{"formula": "low-density a-InGaZnO4 (ρ = 5.53 g/cm³)", "case": "O atom (bonded to 2 Ga and 1 Zn at 1.85 to 2.13 Å), quenched sample no. 8, free of defects", "xc": "DFT (r2SCAN)", "remark": "such values missed their lab check; a learned potential made the glass", "nuclear quadrupole coupling constant C_Q of ¹⁷O [MHz]": 4.11, "EFG asymmetry parameter η": 0.54}
{"formula": "rock salt Al0.67Sc0.33N with B on 4.17% of the cation sites", "case": "stress-free, one quasi-random Al30Sc16B2N48 cell", "xc": "DFT (r2SCAN)", "remark": "the same calculation in r2SCAN+rVV10 missed its lab check", "energy relative to the wurtzite phase [meV per formula unit]": 152.8}
{"formula": "Pca2_1 Hf0.5Zr0.5O2:Sn with 6.25% Sn on the cation sublattice and 3.12% uncompensated O vacancies on the O sublattice", "case": "stress-free, one SQS (Hf15Zr15Sn2O62), homogeneous switching, polar layers become spacers and spacers become polar", "xc": "r2SCAN+rVV10", "mean anion shift relative to the cation sublattice [Å]": 0.535, "effective charge per anion over the polarisation reversal path [e]": -1.97}
{"formula": "(101) face of α-cristobalite (SiO2) bearing 4.9 chlorine atoms per square nanometer", "case": "reaction aniline → NHPh* + H* (by N-H scission, opening one of the surface's Si-O bonds), supercell area 1.63 nm², p_gas = 10 Pa", "xc": "transition-state theory on HSE06-D3(BJ)//r2SCAN+rVV10", "remark": "r2SCAN+rVV10 missed its lab check on sticking probabilities; with estimated vibrations", "log10 of the forward rate constant from the adsorbed state (s⁻¹) at 250 °C": -6.1}
{"formula": "silicon interstitial in amorphous TaN", "case": "largest interstitial voids as initial sites, relaxed, arithmetic mean over sites", "xc": "DFT (r2SCAN)", "remark": "this method missed its lab check; a learned potential made the glass; the glass settled further at some sites; a lower path may be missing; single hops understate the barrier to diffusion", "min E_m (single hop) [eV]": 1.66, "formation energy of the saddle-point configuration of the lowest-barrier hop, with μ_Si = E(bulk Si) [eV]": 2.32}
{"formula": "anatase-type TiO2 containing 1 interstitial H and 1 Ti-site B for every 8 formula units", "case": "most stable configuration found, fully relaxed cell", "xc": "HSE06 on r2SCAN+rVV10 geometries", "remark": "the same calculation in r2SCAN+rVV10 missed its lab check; these methods wrongly put other TiO2 phases below rutile", "energy difference ΔE relative to the rutile structure [meV per formula unit]": -33.8}
{"formula": "bond-breaking attack of HF with H3O⁺ on the Si–Si bond of the Si model cluster SiH2(SiH3)-SiH3 in water", "case": "direct reaction with 1 M pre-associated etchant without forming an adduct, 3 extra explicit solvent waters", "xc": "ωB97M-V/SMD//B3LYP-D4", "remark": "this method missed its lab check", "G(reactant complex) − G(separated reactants) at 25 °C [kJ mol⁻¹]": 33.7, "free-energy barrier from the separated reactants for Si–F bond formation and Si–Si bond cleavage with 3 hydrogen transfers at 25 °C [kJ mol⁻¹]": 137.2, "ΔG_PC relative to isolated reactants (T = 25 °C) [kJ mol⁻¹]": -48.8}
{"formula": "gaseous (1,5-cyclooctadiene)(ethylcyclopentadienyl)iridium (Ir(EtCp)(cod))", "case": "C atom (bonded to H, 2 C and Ir; C-C 1.43 Å, C-Ir 2.24 Å; one of 2 alike), in the isolated-molecule limit", "xc": "HSE06 ΔSCF on r2SCAN+rVV10 geometries", "remark": "its lab check passed, but lacked some of these elements", "C 1s binding energy (referenced to the vacuum level, calibrated to one measured line) [eV]": 290.02, "C 1s CLS relative to C coordinated to 4 H in an isolated CH4 molecule [eV]": -0.82}
{"formula": "Al", "sg": "No. 225", "case": "(111) cleavage with Bi replacing Al atoms at the fracture plane, 3.63 Bi atoms/nm² (1 per 4 primitive surface cells), charge-neutral supercell, cleaved between atomic layers 2.30 Å apart", "xc": "DFT (r2SCAN)", "remark": "the guests' form in the crystal is probably only metastable", "cohesive stress at a rigid separation of 0.25 Å [GPa]": 6.47, "cohesive stress at a rigid separation of 0.45 Å [GPa]": 7.98, "cohesive stress at a rigid separation of 0.65 Å [GPa]": 7.60, "cohesive stress at a rigid separation of 0.9 Å [GPa]": 6.50, "cohesive stress at a rigid separation of 1.4 Å [GPa]": 4.25, "cohesive stress at a rigid separation of 2.2 Å [GPa]": 2.02}
{"formula": "gaseous HfCpBr3⁺", "case": "doublet, cation of: tribromo(cyclopentadienyl)hafnium", "xc": "ωB97X-D3(BJ)", "minimum Br–Hf–Cp angle [degrees]": 100, "Br-Hf-Cp angle (max.) [degrees]": 114}
{"formula": "BaCdGe", "sg": "P63/mmc", "observed": "a = 4.701, c = 9.402 Å (diffraction)", "xc": "DFT (r2SCAN)", "a-axis lattice constant [Å]": 4.701, "unit-cell edge length c [Å]": 9.600}
{"formula": "the reaction HI* + O* → OH* + I* on Al/Ir-terminated IrAl(110)", "xc": "harmonic transition-state theory on RPBE//rev-vdW-DF2", "log10 of the forward rate constant in s⁻¹ at 200 °C, per site at unit coverages": 12.9, "log10 of the forward rate constant in s⁻¹ at 300 °C, per site at unit coverages": 12.9, "log10 of the forward rate constant in s⁻¹ at 400 °C, per site at unit coverages": 12.8, "log10 of the backward rate constant in site⁻¹ s⁻¹ at 300 °C and unit coverages": 2.2}